First-principles data

compound, space group, case, functional, remark, result, expt.
TaHf₇N₄, "P3m1, trigonal", +1.6% biaxial strain in the (0001) plane, DFT-HSE06, -, electronic density of states near the Fermi level (within about 0.4 eV) 0.416 states/eV per atom; strain energy per atom 10.14 meV atom⁻¹; average of the two in-plane principal stresses (tension taken as positive) 6.614 GPa, -
R-Nb₂O₅, -, -0.75% biaxial strain in the (100) plane, r²SCAN+rVV10, -, electron band mass 0.61 m_e, "Nb2O5 (α): electron mass 4 m_e (oxygen-deficient, n-type, Seebeck effect)"
hexagonal CsNiF₃, -, spins ferromagnetic, SCAN0, -, theoretical energy gap 8.23 eV, -
C₁₂H₁₆CdN₂S₈, "C2/m, monoclinic", -0.8% biaxial strain in the (010) plane, r²SCAN+D3(BJ), -, cell parameter a 16.54 angstrom; b-axis lattice constant 7.950 angstrom; cell parameter along the c axis 9.267 angstrom; crystallographic density D_x 1.759 g cm⁻³; nearest-neighbor distance averaged over all atoms 1.312 angstrom; shortest N nearest-neighbour distance 1.332 angstrom, -
lime (CaO), -, +2.4% uniaxial strain along [110], DFT-HSE06, -, average volume per atom 14.0 Å3/atom, "unstrained CaO (Fm-3m): volume 13.95 Å³/atom (298 K, diffraction)"
LaCe₂SnO, "P4/mmm, tetragonal", -, DFT-PBEsol, -, formation energy per atom -1.52 eV per atom, -
CsCuBr₃, "I4/mmm, tetragonal", -, SCAN, doubtful: it includes the strain energy of another functional's geometry, formation energy per atom -1.22 eV per atom, -
La₅PSb₄, "I4/mmm, tetragonal", +3.6% biaxial strain in the (001) plane, DFT-PBEsol, -, electronic density of states near the Fermi level (within about 0.2 eV) 0.123 states/eV per atom; strain energy per atom 36.03 meV atom⁻¹; average of the two in-plane principal stresses (tension taken as positive) 4.557 GPa, -
Na₃Ag₃As₂, "R3̄m, rhombohedral", -, GW (G0W0 from r²SCAN), -, theoretical energy gap 0.64 eV, -
Ni3HgAlGa, Pmmm, -, DFT-r2SCAN, -, average volume per atom 13.0 Å3/atom, -
Mn₄Co₃Fe, "P4/mmm, tetragonal", -, DFT-r2SCAN, doubtful, stiffness matrix element C13 116.0 GPa; stiffness matrix element C33 254.9 GPa; stiffness matrix element C44 127.2 GPa; largest atomic spin magnetic moment 3.243 μ_B; element-resolved orbital moment for the most magnetic element 0.008 μ_B; Poisson's ratio (Hill) 0.243, -
Pb2CdSn3S6, C2/m, -2% uniaxial strain along [100], DFT-PBEsol, -, average volume per atom 23.7 Å3/atom, -
Ti4MoCo, Cmmm, -, EAM (force field), without LO-TO splitting, highest-frequency Γ mode without LO–TO splitting 294 cm-1, -
Ca₃W₂N₆, "I4/mmm, tetragonal", -, DFT-HSE06, -, electronic density of states near the Fermi level (within about 0.4 eV) 0.049 states/eV per atom, -
Au2Co2TeO6, C2/m, +1.5% biaxial strain in the (010) plane, DFT-r2SCAN, -, distance from tellurium to the furthest atom in its first coordination sphere 1.986 angstrom; out-of-plane strain normal to (010) -1.090 %, -
MnPt₂, "Pnma, orthorhombic", -, DFT (LDA), doubtful: it includes the strain energy of another functional's geometry, formation energy per atom -0.24 eV per atom, -
HgZn₆Te₇, "R3m, rhombohedral", -, MACE-MPA-0 (machine-learned potential), -, G_VRH 18.99 GPa; isotropic Young's modulus in the Voigt–Reuss–Hill (VRH) scheme 49.76 GPa; stiffness matrix element C11 73.65 GPa; stiffness matrix element C12 31.10 GPa; stiffness matrix element C13 25.68 GPa; stiffness matrix element C33 81.37 GPa, -
MgBe₃Ge₄P₈, "C2, monoclinic", -, HSE12, -, theoretical lowest direct band-gap energy E_dir 2.088 eV, -
CeMnNiGe2, I-4m2, -, DFT-r2SCAN, "doubtful: the average over energy may be far from the value at the Fermi level itself, and can even change the other way", electronic density of states near the Fermi level (within about 0.2 eV) 1.129 states/eV per atom; DOS spin polarization near E_F 63.10 %, -
Hf₂ZrSiS₈, "P4̄2m, tetragonal", -, DFT-PBEsol, -, elastic Debye temperature θ_D 292.7 K, -
Sn7S3SeTe3, R3m, -, DFT-HSE06, -, theoretical energy gap 0.15 eV, -
NbAuGa, "P6̄m2, hexagonal", -, AM05, -, formation energy per atom -0.22 eV per atom, -
Si, "C2/m, monoclinic", +1.2% biaxial strain in the (010) plane, DFT (LDA), without LO-TO splitting, highest-frequency Γ mode without LO–TO splitting 531 cm-1, unstrained Si (Fd-3m): highest zone-centre phonon 520 cm⁻¹ (Raman scattering)
Ag₃TlZrS₄, "P4̄3m, cubic", +1% biaxial strain in the (001) plane, DFT-HSE06, -, theoretical lowest direct band-gap energy E_dir 3.435 eV; reciprocal of the direction-averaged inverse hole effective mass 0.821 m_e; strain energy per atom 0.910 meV atom⁻¹; average of the two in-plane principal stresses (tension taken as positive) 0.575 GPa, -